DFT results

Fe2Ta in P63/mmc was studied in SevenNet-l3i5 (machine-learned potential), where its V/N equals 12.8 Å^3/atom. NaCl-type yttrium phosphide was studied in LDA, where its V/N equals 21.5 Å^3/atom. In the lab, YP (Fm-3m) shows a volume of 22.57 Å³/atom (diffraction).